When orthorhombic PbSi2Ge3 (C222, No. 21) (+3% equibiaxial strain in (010), other strain components zero) is calculated with PBE, the theoretical band gap is 0.00 eV. We ran HSEsol on tetragonal SnTiCs4Cl12 (P4/mmm, No. 123) (under 0.5 GPa pressure) and found that its theoretical band gap is 3.66 eV. We ran PW91 on Y2ScBiO6 (R3) and found that its theoretical band gap is 3.24 eV. When monoclinic W2Hf2N5 (C2/m, No. 12) ((001) biaxial strain, ε = +3%) is calculated with LDA, the theoretical band gap is 0.00 eV. We ran PBE on tetragonal PdPt (I4_1/amd, No. 141) (sheared by +1.2% between the [001] and [110] axes) and found that its theoretical band gap is 0.00 eV. When monoclinic CdBa3F8 (Pm, No. 6) is calculated with HSE06@PBE, the theoretical band gap is 6.93 eV. When monoclinic ordered MgSe0.4Te0.6 (C2/m, No. 12) (sheared by +3.38% between the [100] and [010] axes) is calculated with GW (G0W0 from PBE), the theoretical band gap is 1.52 eV. We ran HSE06 on monoclinic ScYSi2O7 (C2/m, No. 12) (C2 ordered phase, 67% dissimilar pairs) and found that its theoretical band gap is 6.58 eV. We ran optB88-vdW on trigonal Sr3P2As4Cl4 (P3m1, No. 156) and found that its theoretical band gap is 0.00 eV. When rhombohedral RbGeI3 ((10-10) biaxial strain, ε = +3%) is calculated with LDA, the theoretical band gap is 0.57 eV. We ran PBEsol on tetragonal Al4W (I4/m, No. 87) and found that its theoretical band gap is 0.00 eV. When orthorhombic Cu2CsBr3 (Cmcm, No. 63) is calculated with HSE03, the theoretical band gap is 2.81 eV. In experiments on it, the optical gap is 3.89 eV (powder, photoluminescence excitation peak at room temperature). We ran LDA on monoclinic Sn2CdGeO4 (Cm, No. 8) and found that its theoretical band gap is 0.61 eV. When hexagonal InCuAgCo3 (P-6m2, No. 187) (under 2.5 GPa pressure) is calculated with WC, the theoretical band gap is 0.00 eV. When tetragonal ZrSnPb2O6 (P4/mmm, No. 123) is calculated with PBEsol, the theoretical band gap is 2.34 eV. We ran LDA on a two-dimensional (2D) nanosheet of ordered Sn0.5Ge0.5Se and found that its theoretical band gap is 0.61 eV. We ran HSE06 on hexagonal TaYSe2Te2 (P-6m2, No. 187) and found that its theoretical band gap is 0.00 eV. We ran PBEsol on tetragonal ordered Ge0.5Si0.5O2 (I-4, No. 82) (-3% equibiaxial strain in (001), other strain components zero) and found that its theoretical band gap is 4.59 eV. When GeSi2 (C2/c) (-3.6% biaxial strain in the (001) plane) is calculated with PBE, the theoretical band gap is 0.21 eV. When tetragonal AlGa2Sb3 (I-4m2, No. 119) is calculated with PBE (remark: doubtful: the gap is so narrow that the bands may be crossed or inverted), the theoretical band gap is 0.13 eV. We ran PBE on tetragonal AgNbSi2 (P4/nmm, No. 129) (cell parameters taken from ZrAgSi2) and found that its theoretical band gap is 0.00 eV. We ran PBE+D3(BJ) on VSSe (P-6m2) (on the lattice of NbSSe) and found that its theoretical band gap is 0.00 eV. When a two-dimensional (2D) nanosheet of PbO (biaxially strained in plane by +2%) is calculated with PBEsol+SOC, the theoretical band gap is 2.23 eV. When H4NF (P63mc) (-0.5% biaxial strain in the (0001) plane) is calculated with HSE06@PBE, the theoretical band gap is 8.16 eV.